Computed values

[optPBE-vdW] Ga2AsBi (space group I-42d), at 4.5 gigapascals: atomic volume = 26.3 Å³ per atom
[PBEsol] Rh4ZrHf (space group F-43m): density of states within about 0.2 eV of the Fermi energy = 1.011 states/eV per atom
[WC] LaAu (space group Pm-3m): density of states within about 0.2 eV of the Fermi energy = 0.922 states/eV per atom, mean magnitude of the group velocity on the Fermi surface = 5.741 10⁵ m/s
[PET-OMAD-S (machine-learned potential)] Zn3Nb4 (space group P6/mmm), fixed Nb4Al3 cell: polycrystalline shear modulus in the Voigt-Reuss-Hill approximation = 73.99 GPa, Hill-averaged Young's modulus = 186.6 GPa, elastic constant C11 = 212.7 GPa, elastic constant C12 = 89.92 GPa, elastic constant C13 = 71.65 GPa, elastic constant C33 = 282.3 GPa
[r2SCAN+rVV10] Ni5CuAg2Ru4 (space group Cm), Cm atomic arrangement with 22% mixed pairs: magnetization M = 0.93 μB per atom
[LDA] TaWCo6 (space group I4mm): computed E_gap = 0.00 eV
[r2SCAN] TaInCr2O6 (space group R3): computed E_gap = 0.00 eV
[PBEsol] TiNi2Al (space group Fm-3m), +1.6% biaxial strain in the (001) plane, other dimensions held: density of states within about 0.2 eV of the Fermi energy = 0.872 states/eV per atom, mean magnitude of the group velocity on the Fermi surface = 2.957 10⁵ m/s, total energy per atom referenced to zero strain = 7.175 meV atom⁻¹, average in-plane normal stress (+ tensile, − compressive) = 5.803 GPa
[PET-OMat-S+D3(BJ) (machine-learned potential)] In2MgSe4 (space group I-4): ΔEf = -0.72 eV per atom
[PBEsol] GaAl5Ni6 (space group Cmmm): ΔEf = -0.63 eV per atom
[PET-OMat-S (machine-learned potential)] hexagonal La2O3 (space group P-3m1): bulk elastic modulus = 113 GPa [observed: bulk modulus 113 GPa (powder, high-pressure equation of state)]
[r2SCAN+rVV10] W3MoTe8 (space group Imm2), ε_biax = -2% in the (010) plane: atomic volume = 25.1 Å³ per atom